Crystal, Symmetry, System, observed, Method, Remark, Result
Ce2Ba3O7, I4/mmm, -, -, r2SCAN, -, bulk modulus B 104 GPa
Ta5Os, C2/m, (101) surface, -, r2SCAN, -, vacuum work function 4.74 eV
Al3PtZr2, R-3m, -, -, r2SCAN, -, atomic volume 17.2 A^3/atom
Ga14Sr12O33, I-4, (110) surface plane, -, r2SCAN, may be polar, E_surf 0.99 J/m²
Ge3TeSe2, P3m1, -, -, r²SCAN+D4, -, enthalpy of formation -0.13 eV/atom
InVCl3, P63cm, (10-10) surface, -, r²SCAN+rVV10, -, E_surf 0.21 J/m²
Sc2Ni2Si, Immm, -, -, r2SCAN, -, elongation of the equilibrium crystal habit 1.03; flatness of the Wulff construction 1.257; dominant facet family's share of the equilibrium crystal shape (ECS) area 45 %; Wulff-shape surface energy Σγ_hkl A_hkl/ΣA_hkl 1.64 J/m²; 5 nm particle formation energy -0.516 eV/atom; Wulff crystal sphericity 0.94
AgCuCdSiTe4, I-4, -, -, "HSE06 with spin-orbit coupling where it matters, at 300 K", -, hole density-of-states effective mass (HSE06) 0.59 mₑ
BiMgSb, I4/mmm, spin polarization neglected, -, r²SCAN+rVV10, -, density 6.50 g cm⁻³; atomisation energy per atom 2.23 eV/atom; total DOS at the Fermi energy 0.40 per eV per atom
RbK3(SeO3)2, P-3, -, -, r²SCAN+rVV10, -, atomic volume 19.3 A^3/atom
low-temperature argyrodite Cu8GeS6, -, -, "volume 16.15 Å³/atom (293 K, diffraction)", r²SCAN+rVV10, -, atomic volume 15.5 A^3/atom
RuThSi3, I4mm, (110) surface plane, -, r2SCAN, -, vacuum work function 4.11 eV
Mg5SeS4, I4/mmm, -, -, "r²SCAN, averaged at 300 K, over all directions", -, ⟨m_h*⟩ 1.04 mₑ
TiZn2O4, C2/m, -, -, HSE06, -, net magnetic moment μ 0.00 μ_B/atom
Pd3Se, Cmcm, (112) surface plane, -, r2SCAN, -, E_surf 0.84 J/m²
Sn3Fe13, Pm-3m, -, -, r2SCAN, -, enthalpy of formation 0.07 eV/atom
half-Heusler ZnLiAs, F-43m, (110) surface plane, -, RPBE, -, RPBE-calculated hydrogen adsorption energy ΔE_H* 0.66 eV
Ni7B3, P6_3mc, boron interstitial, -, r2SCAN, -, single-atom boron binding energy in the host -0.88 eV; ΔV on adding one B atom 7.3 Å3; total magnetic moment of the cell with one extra B atom relative to the pristine cell 0.00 Bohr magnetons
MoAl7Gd8O24, P-1, -, -, r2SCAN, -, bulk modulus B 203 GPa
Ga2Ta3N, P4_132, (211) surface plane, -, r2SCAN, -, E_surf 2.11 J/m²
Ni4Sc3Si4, Immm, -, -, r2SCAN, -, density 5.16 g cm⁻³; decomposition energy ΔE_d (compound minus competing phases) -1 meV atom⁻¹; atomisation energy per atom 5.35 eV/atom; total DOS at the Fermi energy 0.43 per eV per atom
TaRu3Ca2Ba6O18, P3m1, -, -, HSE06, -, calculated smallest direct gap 2.68 eV
double perovskite MgLa2GeO6, -, -, -, r²SCAN+rVV10, -, density 6.73 g cm⁻³; decomposition energy ΔE_d (compound minus competing phases) -49 meV atom⁻¹; atomisation energy per atom 6.34 eV/atom
Ni5Ge3, C2/c, -, -, "r²SCAN, from the Fermi surface", -, ⟨ħω_p⟩ 3.47 eV